{"compound": "RuCu₃Al₅", "space_group": "I-4m2, No. 119", "system": "-2.4% axial strain in the [100] direction", "method": "DFT-r2SCAN", "volume per atom [Å³/atom]": 15.3}
{"compound": "double perovskite Sr₂NiReO₆", "method": "PET-OMat-S (machine-learned potential)", "volume per atom [Å³/atom]": 12.6, "experiment": "volume 12.17 Å³/atom (diffraction)"}
{"compound": "ordered PbZnSe₀.₅Te₁.₅", "space_group": "P3m1, No. 156", "method": "rev-vdW-DF2", "mh* (harmonic average over directions) [m0]": 0.480}
{"compound": "La₂NiSn", "space_group": "Pnma, No. 62", "method": "DFT-r2SCAN", "crystal density [g cm⁻³]": 6.715, "mean NN distance [Å]": 2.767, "a [Å]": 8.438, "lattice parameter b [Å]": 4.603, "unit cell dimension c [Å]": 11.59, "first-shell ⟨d⟩ at the Sn site [Å]": 2.746}